Experimentally, NaF (Fm-3m) has a band gap of 11.5 eV (approximate value).
Task: estimate the PW91 result for rock-salt sodium fluoride [Fm3̄m, #225].
Answer: calculated Eg^dir 6.171 eV

Q: What does LDA give for rhombohedral SeTeZn₂ [R3m, #160] (+1% biaxial strain in the (0001) plane)?
A: The lowest ω_opt(Γ) (< 0 if imaginary) is 42.02 cm^-1.

In the lab, CuAlO2 (R-3m) shows a volume of 10.04 Å³/atom (diffraction).
Q: What does rigid-ion Morse (force field) give for delafossite copper aluminum oxide [R3̄m, #166]?
A: The average volume per atom is 10 Å³/atom.

Task: estimate the LDA result for orthorhombic ZrGeO₄ (zirconium germanate) [Cmmm, #65].
Answer: mh* (harmonic average over directions) 1.646 m₀, VRH shear modulus G 111.6 GPa, Young's modulus E in the Hill approximation 288.4 GPa, Voigt-Reuss-Hill Poisson ratio ν_VRH 0.292 and longitudinal acoustic velocity (polycrystalline average) 8.075 km s⁻¹

Task: estimate the EAM (force field) result for tetragonal Al₅PtW₂ [P4/mmm, #123].
Answer: elastic tensor component C44 36.65 GPa and Voigt-Reuss-Hill Poisson ratio ν_VRH 0.394

Task: estimate the PET-MAD-S 1.6 (machine-learned potential) result for tetragonal LiNbO₃ (lithium niobate) [P4mm, #99].
Answer: lowest ω_opt(Γ) (< 0 if imaginary) 202.6 cm^-1

Q: What does vdW-DF-cx give for NiMo [Pm-3m] (on the lattice of NiFe)?
A: The net spin moment is 0.0 μB per atom.

Measurements on BN (cubic (c-BN), F-43m) find a shear modulus of 405 GPa. Measurements on BN (hexagonal, P63/mmc) find a Young's modulus of 33.8 GPa (ceramic, 298 K, hot-pressed, perpendicular to pressing direction).
Q: What does GFN1-xTB (tight binding) give for BN [P-6m2] (started as P-6m2)?
A: The VRH shear modulus G is 78.58 GPa, the Young's modulus E in the Hill approximation is 195.0 GPa, the elastic tensor component C11 is 837.3 GPa, the elastic tensor component C12 is 238.7 GPa and the elastic tensor component C13 is 0.91 GPa.

Q: What does PBE give for monoclinic Mo₃N₄W [C2/m, #12] (+1.5% biaxial strain in the (001) plane)?
A: The calculated Eg is 0.0 eV.

Q: What does LAK give for hexagonal HfMoN₂ [P6̄m2, #187]?
A: The N(E) within ~0.2 eV of EF is 0.385 states/eV per atom and the avg. Fermi velocity vF is 4.643 10⁵ m/s.

Task: estimate the PBE+D3(BJ) result for trigonal GaInSeTe [P3m1, #156].
Answer: unit-cell parameter a 4.051 Å, unit-cell edge length c 16.74 Å, calculated density 5.460 g/cm³ and average nearest-neighbor distance 2.641 Å

Q: What does PBE give for hexagonal AsBa₂Br₂Cs [P6̄m2, #187] (-1.5% biaxial strain in the (0001) plane)?
A: The calculated Eg^dir is 1.019 eV.

Q: What does SevenNet-0 (machine-learned potential) give for trigonal Mg₂O₃Zn [P3̄m1, #164] (+3% uniaxial strain along [0001], other dimensions held)?
A: The E(ε) − E(0) is 7.630 meV/atom and the σ (uniaxial, tension positive) is 8.349 GPa.

Task: estimate the PBEsol result for tetragonal B₄FeMnMo₄ [P4/m, #83].
Answer: average volume per atom 10 Å³/atom

Q: What does PW91 give for trigonal Ge₅Sn₃ [P3m1, #156] (+2.25% uniaxial strain along [11-20])?
A: The N(E) within ~0.2 eV of EF is 0.121 states/eV per atom.

Task: estimate the PET-OMAD-S (machine-learned potential) result for cubic magnesium stannide (on the lattice of Mg2Pb).
Answer: lowest ω_opt(Γ) (< 0 if imaginary) 170.8 cm^-1

Q: What does PBEsol give for monoclinic CGeSn₂ [Pm, #6] (at 3 GPa) (remark: doubtful)?
A: The N(E) within ~0.2 eV of EF is 0.377 states/eV per atom.

Task: estimate the PBEsol result for WMo2N3 [P-6m2].
Answer: N(E) within ~0.4 eV of EF 0.459 states/eV per atom

When Be (P63/mmc) is measured, the density is 1.85 g/cm³ (HCP, 298 K) and a = 2.286, c = 3.584 Å (293 K).
Task: estimate the PBEsol result for hexagonal Be (beryllium) [P6₃/mmc, #194].
Answer: calculated density 1.904 g/cm³, average nearest-neighbor distance 2.204 Å, unit-cell parameter a 2.261 Å, unit-cell edge length c 3.551 Å and average distance from the Be site to its 12 nearest neighbors 2.232 Å

Task: estimate the GW (G0W0 from PBEsol) result for ZrTi3O8 [P-4m2] (-3.6% biaxial strain in the (110) plane).
Answer: calculated Eg 3.5 eV

Task: estimate the PET-MAD-S 1.6+D3(BJ) (machine-learned potential) result for trigonal Ga₃InTe₄ [P3m1, #156].
Answer: bulk elastic modulus 24 GPa

Q: What does PBE give for tetragonal Al₂LaLuO₆ [P4/mmm, #123] (at 2 GPa)?
A: The average volume per atom is 10 Å³/atom.

Task: estimate the PBEsol result for tetragonal Li₂Se₂V [P4̄m2, #115] (spins alternating (110) planes).
Answer: net spin moment 0.0 μB per atom

Q: What does optB86b-vdW give for orthorhombic AlBN₂ [Pmm2, #25]?
A: The mh* (harmonic average over directions) is 1.681 m₀.

Q: What does r2SCAN give for monoclinic Ge₃Si₃Sn₂ [Pm, #6] (+2.4% biaxial strain in the (001) plane, other dimensions held)?
A: The calculated Eg is 0.0 eV.

Q: What does PBE give for trigonal AlAsGaN [P3m1, #156]?
A: The N(E) within ~0.2 eV of EF is 0.100 states/eV per atom.

Q: What does PBEsol give for KLaRu2O6 [Amm2] (+3.6% biaxial strain in the (001) plane)?
A: The E(ε) − E(0) is 32.63 meV/atom and the direction-averaged in-plane stress σip (positive for tension) is 11.77 GPa.

Task: estimate the PET-OMat-S (machine-learned potential) result for Co2AgCu2 [R-3m] (+1.2% biaxial strain in the (0001) plane).
Answer: E(ε) − E(0) 3.216 meV/atom and direction-averaged in-plane stress σip (positive for tension) 3.269 GPa

Q: What does SevenNet-l3i5 (machine-learned potential) give for MnNiV2O7 [C2] (remark: not the ground state)?
A: The bulk elastic modulus is 107 GPa.

Task: estimate the PBEsol result for trigonal CdTe₂Zn [P3m1, #156] (+0.75% uniaxial strain along [11-20]).
Answer: E(ε) − E(0) 0.231 meV/atom and σ (uniaxial, tension positive) 0.358 GPa

Q: What does PBE give for trigonal Ga₂InS₆Sc [P3̄m1, #164] (remark: without LO-TO splitting)?
A: The highest Γ-point phonon frequency is 341 cm^-1.

Task: estimate the LDA result for orthorhombic B₄V₃ [Immm, #71] (+2% biaxial strain in the (010) plane, other dimensions held).
Answer: calculated Eg 0.0 eV